La₆GaSn₂, thin film exposing the (10-10) face, about 7 Å thick (on the ordered crystal's own axes), with Ce for the outermost La | r²SCAN | mean density of states in a window of roughly ±0.2 eV centred on EF: 0.999 states/eV per atom | spin polarization around the Fermi energy: 87.28 % | highest spin moment of any atom: 1.445 μ_B
BaPtPdAl₂ (Cmme, No. 67) | r²SCAN | mean density of states in a window of roughly ±0.2 eV centred on EF: 0.597 states/eV per atom
CaInAlF6 (P312) | DFT-LDA | calculated largest Eg near the Fermi energy: 4.173 eV | calculated E_gap (HOMO-LUMO): 4.173 eV
RbVN₂ (Fd-3m, No. 227), P replacing N (P_N), 1 in 16 | r²SCAN (remark: doubtful: the cell's symmetry or starting geometry may have kept it from a lower structure) | a-axis lattice constant: 8.360 angstrom | ⟨d⟩ from the doped site to its 2 NNs: 2.197 angstrom | per-atom volume change ΔV/V0: 4.289 %
InGa₄NAs₄ (010) surface (Cm, No. 8), 5.9 Å film | GGA-PBEsol | CBM depth below vacuum: 4.58 eV
Cs2Ge3Te5 (C2/m), (010) surface, 4.3 Å film | HSE | calculated smallest direct gap: 1.104 eV
BiNbO₄ (P-1, No. 2), Gd replacing Bi (Gd_Bi) (6-fold site), 1 in 4 | GGA-PBEsol | calculated largest Eg near the Fermi energy: 2.512 eV | calculated E_gap (HOMO-LUMO): 2.512 eV [measured: undoped BiNbO4 (P-1): band gap = 3.36 eV (powder, diffuse reflectance)]
Pd₅Cu₃ (Cmmm, No. 65), Au replacing Cu (Au_Cu) (next to 2 Cu and 10 Pd), 1 in 12 | r²SCAN | substitutional energy: 0.10 eV